First-principles data

1. C5H8AgBrN2 (space group C2/m, no. 12): r2SCAN+rVV10 computed band-gap energy 2.78 eV
2. C24H20Cd2Cl2N12O2 (space group P-1): DFT-HSE06 computed band-gap energy 2.80 eV
3. tetragonal CaTiO3 (space group I4/mcm): DFT-HSE06 computed band-gap energy 3.84 eV [lab value: CaTiO3 (orthorhombic perovskite, Pnma): band gap 3.5 eV]
4. Ag1 Br5 Mn1 Rb2 (space group Cmc21, no. 36): r2SCAN+U+rVV10 computed band-gap energy 3.27 eV
5. Cu1 Mg2 N1 (space group Cmcm, no. 63): DFT-HSE06 computed band-gap energy 0.00 eV
6. Ni3VTe2S2 (space group Cmm2): DFT-HSE06 computed band-gap energy 0.10 eV
7. AlPSe2S2 (space group P1): DFT-HSE06 computed band-gap energy 2.59 eV
8. Ba2 Cu1 Mg2 P3 (space group P63/mmc, no. 194): DFT-HSE06 computed band-gap energy 1.05 eV
9. Co2FeRhSe6 (space group R3): DFT-HSE06 computed band-gap energy 0.00 eV
10. C8H9CuN5O3S (space group P-1, no. 2): DFT-HSE06 computed band-gap energy 2.32 eV
11. F6 Ga1 Li1 Ni1 (space group P42nm, no. 102): DFT-HSE06 computed band-gap energy 6.58 eV
12. PdGeSeS2 (space group C2/m): DFT-HSE06 computed band-gap energy 2.04 eV
13. Ca2 Ge3 In1 Rh4 (space group P-4m2, no. 115): DFT-r2SCAN computed band-gap energy 0.00 eV
14. Mg1 Pa1 Rb2 Se4 (space group P2/m, no. 10): DFT-HSE06 computed band-gap energy 2.06 eV
15. Mo2 Na1 O13 P3 (space group P21/c, no. 14): DFT-HSE06 computed band-gap energy 2.90 eV
16. Cs2 F5 Pb1 (space group Immm, no. 71): DFT-r2SCAN computed band-gap energy 0.00 eV
17. C2 F1 Lu1 Na2 O6 (space group C2/c, no. 15): DFT-HSE06 computed band-gap energy 6.82 eV
18. C9H15CoNO7P2 (space group Cc, no. 9): DFT-HSE06 computed band-gap energy 5.02 eV
19. F11 Ni6 O1 (space group Amm2, no. 38): DFT-HSE06 computed band-gap energy 2.49 eV
20. Al3 F12 Na1 Rb2 (space group R-3m, no. 166): DFT-HSE06 computed band-gap energy 9.13 eV
21. As1 Cu1 O3 (space group R-3, no. 148): DFT-HSE06 computed band-gap energy 0.82 eV
22. Ge3 Ni1 Sc3 (space group C2/m, no. 12): DFT-r2SCAN computed band-gap energy 0.00 eV
23. Cl7 Pu2 Rb1 (space group Cmmm, no. 65): DFT-HSE06 computed band-gap energy 3.44 eV
24. Ca2 Ga1 Si3 Zn4 (space group P-4m2, no. 115): DFT-r2SCAN computed band-gap energy 0.00 eV
25. CsLa(SO4)2 (space group P21/c): DFT-HSE06 computed band-gap energy 7.62 eV
26. Cd1 Li1 Rb1 Te2 (space group I-4m2, no. 119): r2SCAN+rVV10 computed band-gap energy 1.95 eV
27. Ba1 Cu2 F8 Rh1 (space group C2/m, no. 12): DFT-HSE06 computed band-gap energy 0.00 eV
28. Cu2 Ni1 Si1 (space group I-4m2, no. 119): DFT-HSE06 computed band-gap energy 0.00 eV
29. Ag1 Pd4 Te8 (space group F-43m, no. 216): r2SCAN+rVV10 computed band-gap energy 0.00 eV
30. Ca1 Mg2 N4 Tc1 (space group Pmn21, no. 31): DFT-HSE06 computed band-gap energy 1.34 eV
31. Gd1 Li1 S3 Yb1 (space group C2/m, no. 12): DFT-HSE06 computed band-gap energy 0.62 eV
32. Mn1 Pd4 Zn3 (space group Pmmm, no. 47): DFT-r2SCAN computed band-gap energy 0.00 eV